Simulation summary

At the HSE06 level, Ca4PCl5 (C2/m) (-2% uniaxial strain along [100]) shows a calculated smallest direct gap of 2.888 eV. In experiments on GaN (P63mc) at ambient pressure, the band gap is 3.39 eV (bulk). At the evGW@r2SCAN level, GaN (gallium nitride) (P42/mnm) (at 8 GPa) shows a calculated smallest direct gap of 3.827 eV. At the r2SCAN level, BaScGeF (P4/nmm) shows a calculated smallest direct gap of 0.938 eV. At the DD-r2SCANH level, Lu4S2TeSeH4 (C2/m) shows a calculated smallest direct gap of 2.936 eV. At the PBE0 level, SnSi3 (P-3m1) (remark: doubtful) shows a calculated smallest direct gap of 1.242 eV. At the mBJ level, Be2CdZn2S5 (R3m) (at 4 GPa) shows a calculated smallest direct gap of 3.326 eV. At the HSE06 level, BaLaCuSe3 (Cmcm) (on the lattice of BaYCuSe3) shows a calculated smallest direct gap of 2.137 eV. According to HSE06, La2Zn2AsSbO2 (P4mm) (+2.4% biaxial strain in the (001) plane, other dimensions held) has a calculated smallest direct gap of 0.800 eV, an energy relative to the unstrained cell of 13.23 meV/atom and a mean in-plane stress, positive in tension of 4.112 GPa. At the HSE06 level, AcScSeO6 (P312) shows a calculated smallest direct gap of 4.004 eV. At the HSE06 level, Ga5P4Sb (R3m) shows a calculated smallest direct gap of 0.639 eV and a hole mass (harmonic mean over directions) of 0.214 m_e. According to r2SCAN+D3(BJ)-ATM, Cd3Zn2S4Se (R3m) (-1.5% uniaxial strain along [11-20], other dimensions held) has a calculated smallest direct gap of 1.233 eV. According to HSE06, Mg2Cd3SSe4 (R3m) (+0.75% biaxial strain in the (0001) plane) has a calculated smallest direct gap of 2.036 eV. At the HSE06 level, Ca3Mg2Cu2As4 (P-3m1) (on the lattice of Sr3Mg2Cu2As4) shows a calculated smallest direct gap of 0.871 eV. When unstrained CdS (sphalerite, F-43m) is measured, the band gap is 2.42 eV (298 K). According to HSE06, zinc-blende cadmium sulfide (+3% shear strain between [110] and [001]) has a calculated smallest direct gap of 2.063 eV. According to PBEsol, tetragonal lanthanum vanadate (I41/amd) (+2% uniaxial strain along [001]) has a calculated smallest direct gap of 2.980 eV. As measured, unstrained AgInS2 (I-42d) has a band gap of 1.87 eV (300 K). At the HISS level, chalcopyrite AgInS2 (I-42d) (-1% uniaxial strain along [100]) shows a calculated smallest direct gap of 2.091 eV, an energy relative to the unstrained cell of 0.220 meV/atom and a uniaxial stress, positive in tension of -0.288 GPa. According to HSE06, Sr4Ta2O9 (P63/m) has a calculated smallest direct gap of 6.049 eV. At the PBEsol+U level, BaSnV2O8 (P-3m1) shows a calculated smallest direct gap of 3.442 eV. According to TASK, B5Bi2As2Sb (R3m) has a calculated smallest direct gap of 0.597 eV. At the HSE06+D3(BJ) level, AsPTe3 (Cm) shows a calculated smallest direct gap of 0.638 eV. At the r2SCANh level, Na2CuAs (Cmcm) (+2% uniaxial strain along [001]) shows a calculated smallest direct gap of 1.433 eV, an energy relative to the unstrained cell of 1.250 meV/atom and a uniaxial stress, positive in tension of 0.941 GPa. According to SCAN0, Hg2SiGeP4 (I-4) has a calculated smallest direct gap of 2.384 eV. At the HSE06 level, CdZn5Te6 (R3m) shows a calculated smallest direct gap of 1.894 eV and a hole mass (harmonic mean over directions) of 0.349 m_e. At the HSE06 level, CaMg2H6 (P4/mmm) shows a calculated smallest direct gap of 3.437 eV. At the HSE06 level, Sr3Al2As3P (C2) (-1.2% uniaxial strain along [100]) shows a calculated smallest direct gap of 1.901 eV, an energy relative to the unstrained cell of 0.946 meV/atom and a uniaxial stress, positive in tension of -0.954 GPa. According to PBEsol, K2GaH5 (P4/mmm) (on the lattice of K2AlH5) has a calculated smallest direct gap of 1.455 eV. Measurements on Cu2GeS3 (Cc) find a band gap of 1.59 eV (exciton photoluminescence). According to HSE06, Cu2GeS3 (Cmc21) has a calculated smallest direct gap of 1.558 eV. As measured, unstrained LuVO4 (I41/amd) has a band gap of 3.87 eV (luminescence excitation spectra). At the DD-RSH-CAM+SOC level, zircon-type LuVO4 (I41/amd) (+1% uniaxial strain along [110]) shows a calculated smallest direct gap of 6.085 eV. At the HLE16 level, Y2VBiO8 (I-4m2) shows a calculated smallest direct gap of 1.687 eV. At the HISS level, Ga2AlPSb2 (P3m1) (+1% biaxial strain in the (10-10) plane) (remark: doubtful) shows a calculated smallest direct gap of 0.332 eV. According to HSE06, SrMgZn2F8 (Cmmm) (+1.6% biaxial strain in the (001) plane) has a calculated smallest direct gap of 7.274 eV. Experimentally, BN (hexagonal (h-BN), P63/mmc) has a smallest direct gap of 6.45 eV (film, doped, 300 K, photocurrent excitation spectroscopy). At the DD-RSH-CAM level, r-boron nitride (+1.5% biaxial strain in the (0001) plane, other dimensions held) shows a calculated smallest direct gap of 7.152 eV.